First-principles data

Compound; Symmetry; System; Theory; Result; measured
ZrTeSe4; C2/m; -1.5% biaxial strain in the (100) plane; LDA; calculated lowest direct band-gap energy E_dir 0.577 eV; -
CrNbCN; P4/mmm; -; AM05; "density of states N(E) averaged over approximately EF ± 0.4 eV 0.402 states/eV per atom; maximum local spin moment 2.011 μB"; -
Nb-Ru-Co-Pt compound NbRuCoPt; Pmmm, #47; (001)-plane biaxial strain: +3%, cell clamped out of plane; PET-OMat-S (machine-learned potential); "elastic strain energy 39.55 meV atom⁻¹; average in-plane stress (tensile positive) 13.72 GPa"; -
rhombohedral In2S4Zn; -; -; CAM-B3LYP; calculated E_gap 4.09 eV; band gap 2.86 eV (single crystal, optical absorption at room temperature)